DFT results

crystal; space group; system; theory; result; experiment
NbFeCl6; P1, no. 1; -; HSE06; E_g (HSE06) 1.71 eV; -
U3PN4; R-3m; -; r2SCAN; formation energy -1.60 eV atom⁻¹; -
MoW5Ta3As; P4/nmm, no. 129; -; r2SCAN; mean atomic volume 16.4 Å³/atom; -
BeMn4MgAs4; I-42m, no. 121; -; r2SCAN; formation energy -0.39 eV atom⁻¹; -
AgCs2IBr2; Pnma, no. 62; -; an optimally tuned hybrid (PBE-based, with a spin-orbit correction); computed energy difference ΔE_g between the smallest direct and fundamental band gaps using the optimally tuned (OT) hybrid 0.00 eV; -
UNi2P2; I4/mmm; -; PBE; magnetic moment per atom 0.00 Bohr magnetons per atom; -
Hg4NaF5; I4/mmm, no. 139; -; G0W0@r²SCAN (with r²SCAN's spin-orbit coupling added); "computed spin-orbit-corrected G0W0 minimum direct gap 3.41 eV; smallest vertical gap minus band gap by single-shot GW including spin-orbit effects 1.62 eV"; -
ZrKS2; R-3m, no. 166; -; r2SCAN; magnetic moment per atom 0.00 Bohr magnetons per atom; -
NiF2; P-31m, no. 162; -; r²SCAN+rVV10; magnetic moment per atom 0.22 Bohr magnetons per atom; -
NaN3; P3121, no. 152; -; PBE0; computed band-gap energy 6.67 eV; -
VNbMnMgO6; R3, no. 146; -; r2SCAN; computed E_g (direct) 0.78 eV; -
orthorhombic BaF2; Pnma; -; HSE06; formation energy -4.00 eV atom⁻¹; BaF2 (Fm-3m): formation enthalpy -286.9 kcal/mol (single crystal, 298 K)
In4Pt2Th5; Pbam, no. 55; -; PBEsol; formation energy -0.65 eV atom⁻¹; -
SnCdTl2Se4; I-42m, no. 121; -; r2SCAN; computed E_g (direct) 1.05 eV; band gap 1.39 eV (optical)
CrMn2Cl6; C2/m, no. 12; -; r²SCAN+U+rVV10; "max. atomic moment 4.44 Bohr magnetons; μ_0M_s 0.36 T; energy of the lowest non-ferromagnetic order relative to the ferromagnetic state -14.4 meV per magnetic atom"; -
Mg6MnO8; Fm-3m; -; r²SCAN+U; formation energy -2.85 eV atom⁻¹; -
Ga2Ru3W; C2/m, no. 12; no spin; r2SCAN; mean atomic volume 14.0 Å³/atom; -
tetragonal PdO; P42/mmc, no. 131; -; r2SCAN; "crystallographic density D_x 8.13 g/cm3; energy relative to the most stable decomposition products -128 meV per atom; energy of cohesion 4.06 eV atom⁻¹"; density 8.3 g/cm³, cohesive energy 741 kJ/mol, or 3.84 eV per atom (heats of formation)
Pa2As3; P4/nmm, no. 129; -; r2SCAN; mean atomic volume 22.8 Å³/atom; -
ordered K0.25Na0.75UO3; Im-3, no. 204; -; r²SCAN+U; "crystallographic density D_x 7.14 g/cm3; energy relative to the most stable decomposition products 1 meV per atom"; -
Rb2Pt3Se4; Fmmm; -; HSEsol; mean atomic volume 27.1 Å³/atom; -
MnLuO3; Pnma, no. 62; -; r2SCAN; "max. atomic moment 3.23 Bohr magnetons; μ_0M_s 0.00 T; energy of the lowest non-ferromagnetic order relative to the ferromagnetic state -5 meV per magnetic atom"; ordered moment 3.37 μB (for Mn, 8 K, neutron powder diffraction)
CrVO4-type TlPO4; -; -; PBE; "crystallographic density D_x 6.00 g/cm3; energy relative to the most stable decomposition products -44 meV per atom; energy of cohesion 4.56 eV atom⁻¹"; -
Na2GeCl6; Fm-3m, no. 225; -; HSE06; computed E_g (direct) 3.01 eV; -